Sn2Te3 (space group Pnma) by vdW-DF3-opt2 -> volume per atom 32.0 Å^3/atom
ordered InSe0.75S0.25 (space group P2/m), 2D sheet, 1 layer by HSE12s (remark: doubtful) -> ionisation energy 6.62 eV
FrVN2 (space group Fd-3m), Nb(V), 1 in 8 by HSE06 -> calculated largest eigenvalue gap in the neighborhood of the Fermi level 1.363 eV, calculated energy gap between occupied and unoccupied states 1.363 eV
Ti3NbC2N2 (space group Cmmm), v(C)^×, 32-atom cell by r2SCAN -> mean outward relaxation of the nearest neighbours around the defect 0.066 angstrom, largest atomic shift in the host crystal 0.079 angstrom
NbRhP (space group Pnma) by HSE06 -> ΔHf -1.13 eV per atom
Au3AgIn5(100) surface (space group I-4m2), 6.9 Å film by r2SCAN -> surface energy 0.68 J m⁻²
Fe2HfF8 (space group I-42m), (110) surface, 7.0 Å film by HISS -> magnetic moment per atom 0.73 μB per atom
Ag4Cu (space group Pmmm) by r2SCAN+SOC -> average DOS within approximately ±0.2 eV of the Fermi level 0.247 states/eV per atom
Ir3Pt (space group P4/mmm), Pd(Pt), 1 in 8 by PBEsol -> substitution energy 0.08 eV
infinite-layer LaNiO2 by r2SCAN -> lattice parameter a 3.946 angstrom, c lattice constant 3.376 angstrom; vs observed: a = 3.958, c = 3.363 Å (infinite-layer tetragonal, 300 K, powder XRD)
AuAl8 (space group I4/mmm) by LDA (VWN) -> average DOS within approximately ±0.2 eV of the Fermi level 0.338 states/eV per atom
Zr3Fe (space group P4/mmm), (110) surface, 9.0 Å film by PBEsol -> average DOS within approximately ±0.2 eV of the Fermi level 1.152 states/eV per atom, spin polarisation in the vicinity of the Fermi level 1.40 %
RbFeSe2 (space group C2/c), As(Se), 1 in 16 by PET-OMat-S (machine-learned potential) -> substitution energy 1.02 eV
ordered Mg0.5Zn0.5Rh (space group P4/mmm), Mg(Zn)^×, 32-atom cell by optPBE-vdW -> average DOS within approximately ±0.4 eV of the Fermi level 0.789 states/eV per atom
niobium diarsenide (NbAs2) (space group C2/m) by rev-vdW-DF2 -> calculated bandgap energy 0.00 eV; vs observed: band gap = 0 eV (a metal, no gap)
MnFe3Te4 (space group P-43m) by WC (remark: not the ground state) -> magnetic moment per atom 0.95 μB per atom
Ge8S3Se3Te2 (space group Cm), 2D sheet, 2 layers by r2SCAN+SOC (remark: doubtful) -> ionisation energy 4.50 eV
Al3As2Sb(10-10) surface (space group P6_3mc), 7.1 Å film by GW (G₀W₀@r2SCAN) -> calculated minimum direct energy gap 2.284 eV
Ta3CrAl2C2 (space group P3m1), Al(Ta)^× (site 3 of 3), 32-atom cell, from the pure elements by HSE06 (remark: doubtful: it includes the strain energy of another functional's geometry) -> defect formation energy 1.82 eV
SrSiV2O8(10-10) surface (space group P-3), 9.2 Å film by BEEF-vdW -> ionisation energy 8.59 eV
Y2Ge (space group P31m), As(Ge) (site 2 of 2), 1 in 9 by PBEsol -> average DOS within approximately ±0.4 eV of the Fermi level 1.238 states/eV per atom
Nb2Mn3Ge (space group R-3m), Ge(Nb)^×, 24-atom cell, from the pure elements by LDA (remark: doubtful: it includes the strain energy of another functional's geometry) -> defect formation energy 1.28 eV
Ca2NbN3 (space group Cmc2_1), H(i)^×, 36-atom cell by LDA -> net magnetic moment of the simulation cell (spin only) 0.936 μ_B, largest local magnetic moment (spin contribution) 0.227 μ_B
La4Cu8Ge2Sb5P (space group I-42m) by r2SCAN+SOC (remark: doubtful: it includes the strain energy of another functional's geometry) -> excess enthalpy over a mechanical mixture of P-4m2 La2Cu4GeSb3 and P-4m2 La2Cu4GeP3 -2.712 meV atom⁻¹
YSc4 (space group I4/m) by PBEsol (remark: without LO-TO splitting) -> highest Γ-point phonon frequency 188 cm⁻¹
IrCoCu2Al6 (space group P3m1), Co(Al)^× (next to 6 Al, 3 Co and 3 Cu), 40-atom cell, from the pure elements by MACE-MPA-0 (machine-learned potential) -> defect formation energy 1.58 eV
Zr4AlN2 (space group Cmcm), P(N), 12.5% P by r2SCAN+D3(BJ) -> average DOS within approximately ±0.4 eV of the Fermi level 0.398 states/eV per atom
Mn4GeS8 (space group F-43m), (001) surface, 9.3 Å film by r2SCAN+rVV10 -> WF 5.24 eV
MgV4AlC2 (space group P-6m2), neutral Al vacancy, 32-atom cell, from the pure elements by HSE06 (remark: doubtful: it includes the strain energy of another functional's geometry) -> defect formation energy 3.09 eV
CaB2N4H16 (space group C2/m), B(N)^×, 69-atom cell by RS-DDH -> calculated largest eigenvalue gap in the neighborhood of the Fermi level 7.876 eV, calculated energy gap between occupied and unoccupied states 7.876 eV
CoNi6Ge4 (space group P3m1), v(Ge)^× (next to 10 Ni), 33-atom cell, from the pure elements by r2SCAN+rVV10 (remark: doubtful: it includes the strain energy of another functional's geometry) -> defect formation energy 1.60 eV
Y6Al2C, (111)-cut slab, about 11 Å thick (on the ordered crystal's own axes), with Ga for the outermost Al by HSE06 (remark: doubtful: this k-mesh is coarse for a metal) -> WF 3.53 eV